DFT results

PBEsol gives the As2 Cd2 Ra1(11-20) surface (P-3m1) (4.5 Å thin film) a calculated band gap Eg of 0.8 eV. HSE06 gives ordered Ga₀.₇₅Al₀.₂₅Sb₀.₅As₀.₅ (Amm2) a calculated band gap Eg of 0.6 eV. MS-B86bl predicts that the (11-20) surface of ZrNb3CN3 (P3m1) (4.6 Å film) has a calculated band gap Eg of 0.0 eV. LDA gives a (010) film of Y6N5F (about 10 Å thick ({110} on the underlying cubic axes), with In for the outermost Y) a calculated band gap Eg of 0.0 eV. HSE06 predicts that the (010) surface of CoTiRhSe4 (Cm) (5.2 Å film) has a calculated band gap Eg of 0.7 eV. rVV10 predicts that a nanosheet of Pt1 Se4 Te1 (C2/m) (2 monolayers) has a calculated band gap Eg of 0.2 eV. HSE06 predicts that the Al1 Sc1 Ti1 Zr1(100) surface (P4/nmm) (6.2 Å thin film) has a calculated band gap Eg of 0.0 eV. r2SCAN predicts that Cd2ZnSeTe2 (Cmc21) has a calculated band gap Eg of 1.3 eV. HISS+SOC predicts that Ag2 Sn1 (I4/mmm) has a calculated band gap Eg of 0.0 eV. HSE06 predicts that a slab cut parallel to the (001) plane of Cu3 Ni1 (~13 Å thick ({10-10} of the parent hexagonal lattice), outermost Cu replaced by Ag) has a calculated band gap Eg of 0.0 eV. HSE06 gives Co1 Mg2 Sn1 (P6₃/mmc) a calculated band gap Eg of 0.0 eV. HSE06 gives the Ti1 V3(001) surface (Cmcm) (8.4 Å thin film) a calculated band gap Eg of 0.0 eV. HISS predicts that the (001) surface of Pd8AuIn2 (Immm) (6.0 Å film) has a calculated band gap Eg of 0.0 eV. PBEsol gives the (11-20) surface of ScInAl (P-6m2) (9.3 Å film) a calculated band gap Eg of 0.0 eV. HSE06 gives the Au1 Pt5(110) surface (P4/mmm) (7.9 Å thin film) a calculated band gap Eg of 0.0 eV. SCAN0 gives LiCu3ZrSe4 (P-43m) a calculated band gap Eg of 3.6 eV. r2SCAN predicts that Ca3 O1 Si1 (Imma) has a calculated band gap Eg of 0.3 eV. Experimentally, Ca3 O1 Si1 (Imma) has a band gap of 0.87 eV (powder, diffuse reflectance). PBEsol predicts that the In1 La1 Po2(110) surface (Amm2) (9.7 Å thin film) has a calculated band gap Eg of 0.3 eV. r2SCAN predicts that Cu2HfSSe2 (C2/m) has a calculated band gap Eg of 0.8 eV. HSE06 gives the (111) surface of ceria (CeO2) (Fm-3m) (9.3 Å film) a calculated band gap Eg of 3.6 eV. When bulk CeO2 (fluorite, Fm-3m) is measured, the band gap is 3.2 eV (single crystal, UV-visible absorption). r2SCAN predicts that Cu1 Pt1 Zr4 (P2/m) has a calculated band gap Eg of 0.0 eV. LDA gives the (110) surface of Pt4Cu (I4/m) (4.3 Å film) a calculated band gap Eg of 0.0 eV. HSE06 gives the (100) surface of YRh2Zn4 (P42/mnm) (3.7 Å film) a calculated band gap Eg of 0.0 eV. HISS gives the Ge5 Sn1(110) surface (Cmc2₁) (12.3 Å thick hydrogen-passivated film) a calculated band gap Eg of 1.6 eV. HSE06+D3(BJ) gives P1 S12 Sb7 (Pm) a calculated band gap Eg of 1.2 eV. evGW0@PBEsol predicts that Ga3BP4 (Amm2) has a calculated band gap Eg of 1.6 eV. r2SCAN gives O6 Rh2 Sr1 (P-31m) a calculated band gap Eg of 0.0 eV. HSE06 gives samarium nitride (Fm-3m) (remark: doubtful: the run may have ended in a false, metastable or unconverged electronic or spin state) a calculated band gap Eg of 0.0 eV. Experimentally, SmN (Fm-3m) has an optical gap of 1.3 eV (give or take 0.1, at an unstated temperature, by optical reflection and transmission, on a polycrystalline film). r2SCAN+SOC gives Mo9 Nb2 Ta1 (Immm) a calculated band gap Eg of 0.0 eV. HSE06 gives the Ag3 Zr2(100) surface (P4/nmm) (5.2 Å thin film) a calculated band gap Eg of 0.0 eV. HSE06 gives the O2 Ti5(001) surface (C2/c) (8.0 Å thin film) a calculated band gap Eg of 0.0 eV. rev-vdW-DF2 predicts that W (Im-3m) has a calculated band gap Eg of 0.0 eV. Experimentally, it has a band gap of 0 eV (a metal, no gap).